compound & space group & system & functional & remark & result & experiment \\
\hline
C$_3$GePb$_4$ & #8 & - & PET-OMAD-S (machine-learned potential) & - & mean atomic volume 20 Å^3/atom & - \\
Gd2O3 & P6/mmm & - & SevenNet-l3i5 (machine-learned potential) & - & mean atomic volume 20 Å^3/atom & Gd2O3 (Ia-3): volume 15.70 Å³/atom (diffraction) \\
ordered Sn$_{0.25}$Ge$_{0.625}$Si$_{0.125}$ & #160 & (0001) in-plane biaxial strain of -2% & GFN1-xTB (tight binding) & - & mean atomic volume 25 Å^3/atom & - \\
LaBiIn$_2$O$_6$ (lanthanum bismuth indium oxide) & #164 & (0001) in-plane biaxial strain of -2.4% & PET-OMat-S (machine-learned potential) & - & mean atomic volume 16 Å^3/atom & - \\
F$_3$N$_3$Sb$_4$ & #12 & - & WC & - & computed VBM–CBM gap 0.2 eV & - \\
CoSe (cobalt selenide) & #194 & P = 3 GPa & PBEsol & - & volume change -1.812 % & - \\
MgNi$_2$O$_3$ (magnesium nickel oxide) & #164 & (0001) in-plane biaxial strain of -3% & PBEsol & without LO-TO splitting & top zone-centre optical mode 560 1/cm & - \\
tetragonal Pd₂NdSi₂ & I4/mmm & (001)-plane biaxial strain: +1.6% & PBEsol & - & mean atomic volume 17 Å^3/atom & - \\
ordered Hf$_{0.5}$Zr$_{0.5}$O$_2$ & #65 & - & LAK & doubtful: it includes the strain energy of another functional's geometry & E$_{form}$ -3.9 eV/atom & - \\
ordered Cs$_{0.5}$Rb$_{0.5}$AgF$_3$ & #123 & P4/mmm site ordering, fraction of unlike pairs = 33% & LDA & - & density of states within about 0.4 eV of the Fermi energy 0.254 states/eV per atom & - \\
Pb2O3 & P21/c & - & PBE & doubtful & CBM effective mass 1.74 m0 & - \\
ordered YIn$_{0.5}$Ga$_{0.5}$O$_3$ & #187 & +2% [1$\bar{1}$00] uniaxial strain & PBEsol & - & mean atomic volume 13 Å^3/atom & - \\
Fe-Co-Ni compound Fe$_2$CoNi & #99 & +1.5% [110] uniaxial strain & PBEsol & - & mean transverse strain ε$_{trans}$ -0.398 % & - \\
Li2CrSiO5 & Pmn21 & - & PBE+U & - & E$_{form}$ -2.6 eV/atom & - \\
KIn2Ga & F-43m & - & PBEsol & - & bulk elastic modulus 30 GPa & - \\
Ge$_5$Si$_9$ & #5 & - & PBE & - & smallest first-neighbour distance of silicon 2.374 Å; d$_{max}$ from Si to its first coordination shell 2.434 Å & - \\
Ge$_2$Pt$_3$SiTi$_3$ & #21 & - & PET-MAD-S 1.6+D3(BJ) (machine-learned potential) & - & bulk elastic modulus 170 GPa & - \\
2H-GaP & - & (0001) in-plane biaxial strain of -1% & GFN1-xTB (tight binding) & - & mean atomic volume 22 Å^3/atom & unstrained GaP (F-43m): volume 20.24 Å³/atom (diffraction) \\
C$_2$Ge$_2$HfSi$_3$ & #156 & - & PET-OMat-S (machine-learned potential) & - & frequency of the lowest Γ-point optical mode (negative values denote imaginary frequencies) 58.95 1/cm & - \\
C$_2$SiTi & #160 & -0.8% [0001] uniaxial strain & PET-OMAD-S (machine-learned potential) & - & mean atomic volume 12 Å^3/atom & - \\
willemite-II N$_4$Si$_3$ & - & - & PBE & - & frequency of the lowest Γ-point optical mode (negative values denote imaginary frequencies) 276.4 1/cm; relative permittivity ε$_r$ (electronic contribution, averaged over directions) 4.696 & N4Si3 (phase not stated): electronic permittivity 4 \\
Ga2TeSe & - & sheet, +1% biaxial strain in its plane & LDA & - & computed minimum direct band gap 1.147 eV & - \\
ordered In$_{0.5}$Ga$_{0.375}$Al$_{0.125}$N & #156 & (11$\bar{2}$0) in-plane biaxial strain of -0.5% & r2SCAN & - & mean atomic volume 13 Å^3/atom & - \\
ordered CdS$_{0.5}$Se$_{0.5}$ & #156 & P3m1 site ordering, fraction of unlike pairs = 38% & PBEsol & - & energy per atom referenced to the P3m1-ordered phase with 25% unlike pairs 0.235 meV/atom & - \\
S$_5$SeZn$_6$ & #156 & - & PBEsol+D3 & - & CBM effective mass 0.15 m0 & - \\
YAH (AlO$_3$Y) & - & - & TPSS & - & E$_{form}$ -3.3 eV/atom & AlO3Y (perovskite, Pnma): formation enthalpy -1813.4 kJ/mol (298 K) \\
ordered NbAs$_{0.5}$P$_{0.5}$ & #8 & +2% [001] uniaxial strain & PBEsol & - & density of states within about 0.4 eV of the Fermi energy 0.271 states/eV per atom; total energy per atom referenced to zero strain 4.291 meV/atom; σ (uniaxial, tension positive) 4.310 GPa & - \\
Mn-Pd-Ni-In compound MnPdNiIn & #216 & - & revPBE & - & magnetic moment 1.1 μB/atom & - \\
Pb$_3$Ge$_7$ (lead germanide) & #160 & - & PBEsol & - & ρ$_{calc}$ 6.705 g/cm3; average nearest-neighbor distance ⟨d$_{NN}$⟩ 2.568 Å; a 4.270 Å; unit-cell parameter c 53.17 Å; Pb-site bond length averaged over the 4 nearest neighbours 2.694 Å & - \\
ordered Al$_{0.5}$Ga$_{0.5}$P$_{0.5}$As$_{0.5}$ & #5 & - & PBE0@PBE & - & computed VBM–CBM gap 2.5 eV & - \\
rhombohedral CdO$_3$Sn & - & (0001) in-plane biaxial strain of -1.5% & PBEsol & - & mean atomic volume 13 Å^3/atom & - \\
Ru-Co-Ni compound Ru$_5$Co$_4$Ni & #123 & - & RPBE & - & density of states within about 0.2 eV of the Fermi energy 1.572 states/eV per atom; spin polarisation of the electronic states near the Fermi level -35.79 %; largest local spin magnetic moment μ$_{spin}$ 1.440 Bohr magnetons & - \\